Calculated properties

Calculations on tetragonal ordered InSb0.5As0.5 (P-4m2) with DFT-PBE yield a ρ_calc of 5.416 g cm⁻³, a mean nearest-neighbour distance of 2.740 Å, an average nearest-neighbor distance around As (CN = 4) of 2.710 Å and an average nearest-neighbor distance around Sb (CN = 4) of 2.830 Å.
Calculations on hexagonal Fe1 Hf6 Sb2 (P-62m) with DFT-PBEsol yield a ρ_calc of 12.68 g cm⁻³, a mean nearest-neighbour distance of 2.767 Å, a cell parameter a of 7.671 Å, a lattice parameter c of 3.521 Å and an average nearest-neighbor distance around Hf (CN = 2) of 2.745 Å. As measured, it has a = 7.672, c = 3.614 Å (polycrystal, powder XRD).
Calculations on Cs4Tl3InI8 (P-3m1) with DFT-PBE yield a ρ_calc of 4.512 g cm⁻³, a mean nearest-neighbour distance of 3.675 Å, a cell parameter a of 10.36 Å, a lattice parameter c of 9.002 Å, an average nearest-neighbor distance around Tl (CN = 6) of 3.615 Å and an average nearest-neighbor distance around In (CN = 6) of 3.602 Å.
Calculations on YAlO3 (R32) with DFT-PBEsol yield a ρ_calc of 4.806 g cm⁻³, a mean nearest-neighbour distance of 2.010 Å, a cell parameter a of 5.331 Å, a lattice parameter c of 13.80 Å and an average nearest-neighbor distance around Y (CN = 6) of 2.252 Å. In the lab, YAlO3 (orthorhombic, Pnma) shows a density of 5.35 g/cm³ (single crystal, undoped).